| Compound | Space group | System | Theory | Theoretical electronic band gap [eV] | experiment |
|---|---|---|---|---|---|
| SnHf$_{2}$S$_{3}$Se$_{3}$ | #156 | ε$_{biax}$ = -3% in the (0001) plane | HSE06+D3(BJ) | 0.29 | - |
| lanthanum hafnium zirconium oxide (La$_{2}$HfZrO$_{7}$) | #8 | P = 15 GPa | hybrid DFT (HSE06) | 4.67 | - |
| strontium indium aluminum selenide (SrInAlSe$_{4}$) | #125 | - | r2SCAN+D3(BJ)-ATM | 2.00 | - |
| Al$_{2}$MgGeN$_{4}$ | #121 | - | r2SCANh | 4.68 | - |
| ordered Mg$_{0.5}$Zn$_{0.5}$O | #129 | - | DFT-PBEsol | 1.94 | Mg0.5Zn0.5O (alloy, P63mc): band gap 4.5 eV (film) |
| Ga$_{2}$CaAs$_{2}$O$_{7}$ | #155 | - | RS-DDH | 6.58 | - |
| L12 GaFe$_{3}$ | #221 | [001]–[110] shear strain: +3% | vdW-DF-cx | 0.00 | - |
| barium gold gallium germanide (BaAuGaGe$_{2}$) | #119 | - | HSEsol | 0.00 | - |
| rubidium sodium lithium selenide (RbNaLi$_{2}$Se$_{2}$) | #99 | - | HSE12 | 3.15 | - |
| ZrSSe | #156 | +3% biaxial strain parallel to (0001), zero out-of-plane strain | rev-vdW-DF2 | 0.75 | ZrSSe (P-3m1): band gap 1.46 eV (single crystal, n-type, approximate) |
| zinc germanide (Zn$_{2}$Ge) | #225 | - | r2SCAN-L | 0.00 | - |
| rubidium osmium fluoride (RbOsF$_{6}$) | #166 | - | hybrid DFT (HSE06) | 3.66 | - |
| TiSnS$_{2}$Se$_{2}$ | #156 | - | hybrid DFT (HSE06) | 0.72 | - |
| cesium rubidium bismuth fluoride (CsRb$_{2}$BiF$_{6}$) | #146 | - | hybrid DFT (HSE06) | 6.21 | - |
| calcium tin telluride (Ca$_{2}$SnTe$_{3}$) | #71 | -2% axial strain in the [010] direction | DFT-PBEsol | 1.16 | - |
| PtHf$_{2}$SSe$_{5}$ | #156 | P = 4 GPa | rev-vdW-DF2 | 0.00 | - |
| titanium iridium platinum germanide (Ti$_{4}$Ir$_{3}$PtGe$_{4}$) | #215 | - | hybrid DFT (HSE06) | 0.00 | - |
| wurtzite CdS | #186 | +1% axial strain in the [0001] direction | B3PW91 | 2.48 | unstrained CdS (greenockite, P63mc): band gap 2.4 eV |
| In2Ga3Sb5 | R3m | - | hybrid DFT (HSE06) | 0.18 | Ga0.6In0.4Sb (alloy, F-43m): band gap 0.4 eV (polycrystal, 300 K, electrical and optical) |
| ZnSr$_{2}$O$_{2}$Br$_{2}$ | #12 | ε$_{biax}$ = -1% in the (100) plane | B3LYP+SOC | 5.49 | - |
| titanium phosphide (TiP) | #225 | constrained to the AlP lattice | HISS | 0.00 | - |
| InAlPBi | #26 | - | optB88-vdW | 0.00 | - |
| strontium indium lead chloride (SrIn$_{2}$PbCl$_{6}$) | #146 | constrained to the CaIn$_{2}$PbCl$_{6}$ lattice | DFT (r2SCAN) | 3.44 | - |
| ilmenite-type ZnSnO3 | R-3 | +1.2% uniaxial strain along [0001] | hybrid DFT (HSE06) | 3.40 | unstrained ZnSnO3 (R-3): band gap 3.7 eV (powder, optical absorption) |